Simulation summary

Compound; Space group; System; Functional; Remark; Result; observed
monoclinic TaTi3Si3Ge; No. 6; sheared by +2.4% between the [100] and [010] axes; GGA-PBEsol; -; computed band gap 0.00 eV; -
ordered VS1.5Se0.5; -; sheet, biaxial strain ε∥ = +2%; r2SCAN+rVV10; -; net moment 0.33 μB/atom; -
orthorhombic Rb2SnBr3I3; No. 42; lattice parameters set to Cs2SnBr3I3 values; HSEsol; -; computed band gap 1.32 eV; -
VBC; P-6m2; +2.4% biaxial strain in the (11-20) plane, other dimensions held; RPBE; -; "density of states within about 0.2 eV of the Fermi level 0.630 states/eV per atom; mean Fermi velocity 4.028 10⁵ m/s"; -
orthorhombic ordered PbS0.25Se0.75; No. 25; -; GW (G0W0 from PBEsol); doubtful: the step to a band edge, which was taken from another method's bands, may not hold here; computed band gap 0.48 eV; -
MgGePBi; R3m; -; PBE+SOC; -; mean Fermi velocity 6.817 10⁵ m/s; -
hexagonal magnesium diboride (MgB2); No. 191; lattice parameters set to HoB2 values; GGA-PBEsol; -; "density of states within about 0.2 eV of the Fermi level 0.263 states/eV per atom; mean Fermi velocity 7.868 10⁵ m/s"; -
hexagonal ordered Ge1.5Si1.5N4; No. 174; biaxially strained by -0.75% in the (0001) plane; PET-OMAD-S (machine-learned potential); -; "energy relative to the unstrained cell 1.799 meV/atom; mean in-plane stress, positive in tension -3.383 GPa"; -
hexagonal Co2Ge; P63/mmc; at 6 GPa; GGA-PBEsol; -; density of states within about 0.2 eV of the Fermi level 1.066 states/eV per atom; -
Sb2OSeTe; R3m; -; GGA-PBE; doubtful: the gap is so narrow that the bands may be crossed or inverted; computed smallest direct gap 0.745 eV; -
monoclinic Fe2CoNi; No. 8; pressurized to 5 GPa; GGA-PBE; -; "lattice constant a 8.317 Å; lattice constant b 2.484 Å; lattice constant c 4.343 Å; density 8.607 g/cm³; mean distance to the nearest neighbour 2.462 Å; shortest distance from Ni to its first shell of neighbours 2.475 Å"; -
orthorhombic K2VF6; No. 63; -; r²SCAN; -; largest spin moment on one atom 0.960 μB; -
La2Au2MgSn; P3m1; on the lattice of Y2Au2MgSn; GGA-PBE; -; computed band gap 0.00 eV; -
monoclinic In2Cd3SnO8; No. 8; -; SevenNet-0 (machine-learned potential); -; bulk modulus 102 GPa; -
hexagonal LaPd5; No. 191; biaxially strained by -1.5% in the (0001) plane; r²SCAN; -; strain normal to the (0001) plane 1.248 %; -
PdAgAuIn; P3m1; -; PET-OMat-S (machine-learned potential); -; "elastic constant C44 37.71 GPa; Poisson's ratio (Hill average) 0.404; longitudinal speed of sound in a polycrystal 3.097 km/s; transverse speed of sound in a polycrystal 1.244 km/s; elastic Debye temperature 158.0 K"; -
trigonal Mg3CdZn2S6; No. 156; -; GGA-PBE; without LO-TO splitting; top optical phonon 394 cm-1; -
ZrSnSe4; -; sheet, biaxial strain ε∥ = +1.2%; r²SCAN; -; ionization energy 6.27 eV; -
Sr2NiAl6O12; R-3; -; PBE+U; -; volume 13.3 Å³/atom; -
Pd8Ge3Si; Pmm2; at 8 GPa; r²SCAN; -; "lattice constant a 4.286 Å; lattice constant b 5.517 Å; lattice constant c 7.183 Å; density 10.73 g/cm³; mean distance to the nearest neighbour 2.503 Å; shortest distance from Pd to its first shell of neighbours 2.385 Å"; -
orthorhombic MnFe3Pt2Ni2; No. 47; -; r2SCAN+rVV10; -; computed band gap 0.00 eV; -
Ti5V3Si8; Cmmm; +1% uniaxial strain along [001]; r²SCAN; -; longest distance from Si to its first shell of neighbours 2.867 Å; -
monoclinic ordered Ba0.25Ca0.75O; No. 12; biaxially strained by -2.25% in the (010) plane; WC; -; computed band gap 2.86 eV; -
hexagonal MoNbN2; No. 187; -; SevenNet-l3i5 (machine-learned potential); -; "elastic constant C44 93.93 GPa; Poisson's ratio (Hill average) 0.380; longitudinal speed of sound in a polycrystal 7.130 km/s; transverse speed of sound in a polycrystal 3.142 km/s; elastic Debye temperature 481.2 K"; -
monoclinic lanthanum yttrium oxide (LaYO3); No. 8; biaxially strained by +2% in the (001) plane; LDA; doubtful; hole mass (harmonic mean over directions) 1.570 m_e; -
tetragonal ordered ZnS0.5Se0.5; No. 115; -; GGA-PBE; -; hole mass (harmonic mean over directions) 0.298 m_e; -
tetragonal ordered KAgSe0.5Te0.5; No. 99; uniaxially strained by +2.4% along [001], zero transverse strain; GGA-PBE; without LO-TO splitting; top optical phonon 127 cm-1; -
Rb2CaHfSe4; C2/m; +3.6% uniaxial strain along [100]; GW (G0W0 from PBE); -; computed smallest direct gap 2.112 eV; -
hexagonal Ti4ZnSiC2; No. 187; -; vdW-DF2; -; energy of formation -0.67 eV/atom; -
cubic RbW2O6; No. 225; biaxially strained by +3% in the (001) plane; GGA-PBE; -; density of states within about 0.2 eV of the Fermi level 0.159 states/eV per atom; -
orthorhombic ordered In0.5Al0.5P0.5Sb0.5; No. 25; sheared by +3% between the [010] and [100] axes; GGA-PBE; -; computed smallest direct gap 0.205 eV; -
orthorhombic Na2Ge2Se5; No. 63; -1.6% axial strain in the [010] direction; GGA-PBEsol; -; volume 27.0 Å³/atom; unstrained Na2Ge2Se5 (Cmcm): volume = 27.66 Å³/atom (diffraction)